Computed values

cubic magnesium cobalt silicide (Mg3Co4Si4) (I-43m); DFT-r2SCAN; ε_2^inter(0.5 eV) 33; ε_2^inter(0.75 eV) 22; ε_2^inter(1 eV) 37; ε_2^inter(1.25 eV) 18; ε_2^inter(1.5 eV) 12; ε_2^inter(2 eV) 11
orthorhombic Cr2 Mg1 O9 P2 (Pnma); r²SCAN+U; μ_0M_s 0.45 T
trigonal lithium lead neptunium chloride (LiPbNpCl6) (P-31c); r²SCAN+U; μ_0M_s 0.18 T
orthorhombic lead scandium sulfide (PbSc2S4) (Pnma); DFT-HSE06; calculated bandgap energy 2.40 eV
hexagonal cesium nickel bromide (CsNiBr3) (P6_3/mmc); DFT-HSE06; calculated direct gap E_g^dir 3.68 eV
YPd2Zn4 (P42/mnm); DFT-r2SCAN; per-atom electron population of the occupied Y(4d) states 2.3; occupied Y 4d band center relative to the Fermi level -2.65 eV; per-atom electron population of the occupied Pd(4d) states 9.5; occupied Pd 4d band center relative to the Fermi level -3.47 eV; per-atom electron population of the occupied Zn(3d) states 10; occupied Zn 3d band center relative to the Fermi level -7.50 eV
Cs2H4TeO6 (C2/c); r²SCAN+rVV10; crystal density 4.16 g/cm3
1T-CrTe2 (P-3m1); r²SCAN+rVV10; real part of the dielectric function at 633 nm 5.1; imaginary dielectric function ε_2(633 nm) 7.4
monoclinic silver gold tin telluride (AgAuSn2Te4) (P2/m); r²SCAN+rVV10; average interband dielectric loss factor ε″ over the 800–2500 nm band 18
cubic copper magnesium manganese oxide (Cu2MgMn3O8) (P4_332); r²SCAN+U; elastic constant C11 236 GPa; elastic constant C12 134 GPa; elastic constant C44 80.9 GPa
monoclinic calcium yttrium tungsten oxide (Ca2YWO6) (P2_1/c); r²SCAN+U; effective DOS N_v (T = 300 K) 5.8e+19 per cm³; spacing between the uppermost valence band and the next one of like spin 0.11 eV; depth of the opposite-spin valence-band top below the VBM 2.52 eV
Mn5SiP2 (Immm); DFT-r2SCAN; average Bader charge of Mn 0.57 e; average Bader charge of Si -0.63 e; average Bader charge of P -1.12 e
orthorhombic barium aluminum phosphide (Ba3AlP3) (Pnma); r²SCAN+rVV10; shear modulus G 22.0 GPa; E 55.4 GPa; negative ratio of transverse to axial strain 0.26; crystal density 4.24 g/cm3; B 37.8 GPa; elastic anisotropy index Aᵁ 0.14
monoclinic cobalt niobium oxide (CoNbO4) (C2/m); r²SCAN+U; EFG V_zz (Co) 3.45 ×10²¹ V/m²; asymmetry parameter of the electric field gradient at Co 0.42; Co quadrupolar coupling constant C_Q (absolute value) 35.0 MHz; frequency of the uppermost Co NQR line 7.37 MHz; EFG V_zz (Nb) 2.65 ×10²¹ V/m²; asymmetry parameter of the electric field gradient at Nb 0.22
triclinic C14H8Cl4N2OS (P-1); r²SCAN+rVV10; per-atom electron population of the occupied C(2p) states 2.6; centroid of the occupied C 2p PDOS (E_VBM = 0) -5.45 eV; per-atom electron population of the occupied H(1s) states 0.7; centroid of the occupied H 1s PDOS (E_VBM = 0) -5.84 eV; per-atom electron population of the occupied O(2p) states 4.1; centroid of the occupied O 2p PDOS (E_VBM = 0) -4.79 eV
HoCoSi2 (Cmcm); DFT-r2SCAN; V/N 15.8 Å³/atom [expt.: volume 15.36 Å³/atom (diffraction)]
triclinic C11H10Br2O2 (P-1); r²SCAN+rVV10; effective mass m_n* for electrons 13° away from [011] 4.3 m_0; effective mass m_n* for electrons 21° away from [1−11] 6.5 m_0; effective mass m_n* for electrons 20° away from [11−1] 14 m_0
orthorhombic Y-Ni-Cu compound YNiCu3 (Cmcm); DFT-r2SCAN; ε_2^inter(0.5 eV) 87; ε_2^inter(0.75 eV) 43; ε_2^inter(1 eV) 31; ε_2^inter(1.25 eV) 25; ε_2^inter(1.5 eV) 20; ε_2^inter(2 eV) 16
monoclinic Co3 H8 N22 (P2_1/c); r²SCAN shifted to the HSE06 gap; index of refraction at 589 nm along a principal axis tilted 5° from a 1.69; n(589 nm) nearly ⊥ ab 1.99; refractive index at 589 nm for light polarized along b 2.07
SrIrSb2 (Immm); r²SCAN+rVV10; ε_2^inter(3 eV) 12; ε_2^inter(5 eV) 9.3
cubic lithium germanide (Li15Ge4) (I-43d); DFT-r2SCAN; incompressibility 29 GPa
tetragonal Cr-Co-Pt compound Cr2CoPt9 (P4/mmm); DFT-r2SCAN; magnitude of m_s(Cr) with SOC 3.22 Bohr magnetons; magnitude of m_s(Co) with SOC 2.30 Bohr magnetons
tetragonal titanium nickel germanide (TiNi12Ge3) (P4/mmm); DFT-r2SCAN (remark: metallic, and in good metals electrons carry most of the heat); Pugh's ductility index (B/G) 2.26; longitudinal sound velocity 6.14 km/s; transverse speed of sound 3.24 km/s; average speed of sound 3.62 km/s; Debye temp. 483 K; glass limit of κ_lat 1.4 W m⁻¹ K⁻¹
monoclinic strontium gold germanide (SrAu6Ge2) (C2/m); DFT-r2SCAN; distance between nearest germanium atoms 2.51 Å; d_NN(Au–Ge) 2.64 Å; distance between nearest gold atoms 2.72 Å; d_NN(Sr–Au) 3.29 Å
orthorhombic Ca-Au-Zn-Al compound CaAuZnAl2 (Imm2); DFT-r2SCAN; ε_2^inter(0.5 eV) 38; ε_2^inter(0.75 eV) 22; ε_2^inter(1 eV) 20; ε_2^inter(1.25 eV) 23; ε_2^inter(1.5 eV) 20; ε_2^inter(2 eV) 17
NaFePO4 (Pnma); r²SCAN+U; energy above the convex hull 7 meV per atom; crystal density 3.60 g/cm3 [expt.: density 3.66 g/cm³ (maricite, measured specific gravity, natural mineral)]
tetragonal lanthanum rhodium gold germanide (La2Rh3AuGe4) (P-4m2); DFT-r2SCAN; perceptual lightness L* 72; CIELAB a* 5; CIELAB b* 2; chroma in the CIE L*a*b* colour space 5
MnAsO2At (P21/m); DFT-HSE06; calculated direct gap E_g^dir 2.88 eV; calculated E_g (with SOC) 2.04 eV
monoclinic silver antimonide (AgSb) (C2/m); DFT-r2SCAN; wavelength of the reflectance dip 610 nm; reflectance R(λ_dip) 49 %
orthorhombic barium strontium titanium oxide (BaSr2TiO5) (Immm); DFT-r2SCAN; incompressibility 116 GPa
orthorhombic Nb-V-Ga compound NbV2Ga3 (Cmmm); DFT-r2SCAN; ΔE_f -0.29 eV atom⁻¹
cubic strontium copper zirconium oxide (SrCu3Zr4O12) (Im-3); DFT-HSE06; calculated direct gap E_g^dir 3.80 eV